{"compound": "Au2CdGeSe2Te2", "space_group": "Fmm2, no. 42", "method": "DFT (r2SCAN)", "density [g/cm^3]": 7.151, "nearest-neighbor distance averaged over all atoms [angstrom]": 2.566, "lattice parameter a [angstrom]": 8.697, "b lattice parameter [angstrom]": 8.792, "unit-cell edge length c [angstrom]": 12.05, "mean Au-site bond distance (CN = 4) [angstrom]": 2.658}
{"compound": "CoPt4Ni3", "space_group": "I4/mmm, no. 139", "method": "DFT (PBEsol)", "lattice parameter a [angstrom]": 3.784, "unit-cell edge length c [angstrom]": 14.38, "density [g/cm^3]": 16.38, "nearest-neighbor distance averaged over all atoms [angstrom]": 2.604, "shortest Pt nearest-neighbour distance [angstrom]": 2.604, "maximum distance from Pt to its first-shell neighbors [angstrom]": 2.676}
{"compound": "C16H24I4CuN2", "space_group": "C2, no. 5", "method": "PBEsol+SOC", "largest local magnetic moment (spin contribution) [Bohr magnetons]": 0.302, "maximum on-site orbital magnetic moment (absolute value) [Bohr magnetons]": 0.029}
{"compound": "L12 Fe3Ge", "system": "120° spin structure", "method": "DFT (LDA)", "DOS near E_F (about ±0.2 eV) [states/eV per atom]": 1.944, "Fermi-surface average of v_F [10⁵ m/s]": 1.079, "largest local magnetic moment (spin contribution) [Bohr magnetons]": 1.639, "energy relative to the FM-initialized state [meV per Fe atom]": 195.3, "lab value": "Fe3Ge (Pm-3m): ordered moment = 2.2 μB (for Fe, magnetization and Mossbauer spectroscopy)"}
{"compound": "Ti4TaCrC4", "space_group": "P3m1, no. 156", "method": "GAM", "net magnetization [μB per atom]": 0.2}
{"compound": "Ba3HfZr2Sb6", "space_group": "C2/m", "method": "HISS", "DOS near E_F (about ±0.4 eV) [states/eV per atom]": 0.136}
{"compound": "Tl2ZnF4", "space_group": "I4/mmm", "system": "+2% biaxial strain in the (001) plane, other dimensions held", "method": "DFT (r2SCAN)", "theoretical E_gap [eV]": 4.1}
{"compound": "Bi3SbSeTe5", "space_group": "Pm, no. 6", "system": "biaxial ε_∥ = -0.5%, (001) plane", "method": "HSE06+D3", "maximum distance from Sb to its first-shell neighbors [angstrom]": 3.163, "relative change in the (001) interplanar spacing [%]": 0.551}
{"compound": "CsCl-type SrTe", "space_group": "Pm-3m, no. 221", "system": "pressure: 3 GPa", "method": "DFT (LDA)", "remark": "doubtful: the gap is so narrow that the bands may be inverted", "hole effective mass m_h* harmonically averaged over directions [m0]": 0.239}
{"compound": "LiS", "space_group": "P63/mmc", "method": "DFT (r2SCAN)", "theoretical smallest direct gap [eV]": 1.462}
{"compound": "Mg4Mn3S6Se", "space_group": "R3m, no. 160", "method": "DFT (r2SCAN)", "formation energy per atom [eV per atom]": -1.4}
{"compound": "NdRu2AsP", "space_group": "I4mm, no. 107", "method": "PET-OMat-S (machine-learned potential)", "formation energy per atom [eV per atom]": -0.9}
{"compound": "Ge2H12B2N2", "space_group": "P21/c", "method": "hybrid DFT (HSE06)", "theoretical E_gap [eV]": 5.1}
{"compound": "Co4PtPd2Ni3", "space_group": "P4mm, no. 99", "system": "pressure: 5 GPa", "method": "hybrid DFT (HSE06)", "theoretical E_gap [eV]": 0.0}
{"compound": "MoIrCo3Ni3", "space_group": "P-4m2, no. 115", "method": "DFT (PBEsol)", "V/N [Å³ per atom]": 11}
{"compound": "GaInAl2N4", "space_group": "C2/m, no. 12", "system": "+1.5% [001] uniaxial strain, lateral dimensions fixed", "method": "hybrid DFT (HSE06)", "nearest-neighbor distance averaged over all atoms [angstrom]": 2.059, "shortest Al nearest-neighbour distance [angstrom]": 2.012, "maximum distance from Al to its first-shell neighbors [angstrom]": 2.228}
{"compound": "Pb2ZnHgTe4", "space_group": "P2/m", "method": "PET-OMAD-S (machine-learned potential)", "remark": "without LO-TO splitting", "ω_max(Γ) [cm^-1]": 122}
{"compound": "Al3B4N7", "space_group": "R3m", "system": "+0.5% uniaxial strain along [11-20]", "method": "PET-MAD-S 1.6 (machine-learned potential)", "V/N [Å³ per atom]": 8}
{"compound": "V2PdAu", "space_group": "P4/mmm", "method": "r2SCAN+SOC", "V/N [Å³ per atom]": 14}
{"compound": "Ti2Cu3Ga", "space_group": "Cmmm, no. 65", "method": "DFT (r2SCAN)", "remark": "doubtful", "V/N [Å³ per atom]": 14}
{"compound": "Rb2CaHgF6", "space_group": "Fm-3m, no. 225", "method": "PET-MAD-S 1.6 (machine-learned potential)", "formation energy per atom [eV per atom]": -3.0}
{"compound": "VWIr10", "space_group": "Imm2, no. 44", "method": "PET-OMat-S (machine-learned potential)", "Hill shear modulus [GPa]": 170.1, "modulus of elasticity (Hill average) [GPa]": 437.2, "Poisson's ratio ν_H in the Hill approximation": 0.285, "longitudinal acoustic velocity (polycrystalline average) [km/s]": 5.239, "shear sound speed (polycrystalline) [km/s]": 2.871, "Debye temperature from elastic wave velocities [K]": 391.1}
{"compound": "CsPbSiO3F", "space_group": "P-6m2, no. 187", "method": "WC", "formation energy per atom [eV per atom]": -2.0}
{"compound": "Hg2Cd6S7Se", "space_group": "P3m1, no. 156", "system": "biaxial ε_∥ = +1%, (11-20) plane", "method": "hybrid DFT (HSE06)", "V/N [Å³ per atom]": 26}
{"compound": "LuCl3", "space_group": "Pmmn, no. 59", "method": "rev-vdW-DF2", "median of the energy distribution of optical transitions [eV]": 8.411}
{"compound": "CH4N2S", "space_group": "P4/nmm", "method": "HSE06+D3(BJ)", "theoretical E_gap [eV]": 5.2}
{"compound": "FeMoCo16", "space_group": "C2/m, no. 12", "method": "MACE-MPA-0 (machine-learned potential)", "V/N [Å³ per atom]": 11}
{"compound": "Zn5HgSSe5", "space_group": "R3, no. 146", "method": "DFT (PBEsol)", "V/N [Å³ per atom]": 23}
{"compound": "YPt2Ge2", "space_group": "I4/mmm, no. 139", "method": "DFT (r2SCAN)", "DOS near E_F (about ±0.2 eV) [states/eV per atom]": 0.482}
{"compound": "NiPtCu12", "space_group": "P-1, no. 2", "method": "DFT (r2SCAN)", "formation energy per atom [eV per atom]": 0.0}
{"compound": "Fe2NiB2", "space_group": "P4/mbm", "method": "hybrid DFT (HSE06)", "theoretical E_gap [eV]": 0.0}
{"compound": "In7AlSb8", "space_group": "Pmm2, no. 25", "system": "under uniaxial strain of -4.5% in the [001] direction", "method": "vdW-DF-cx", "remark": "doubtful: the cells may differ in a second way, such as a distortion that only some of them made, so their differences needn't come from the stated change", "DOS near E_F (about ±0.4 eV) [states/eV per atom]": 0.410}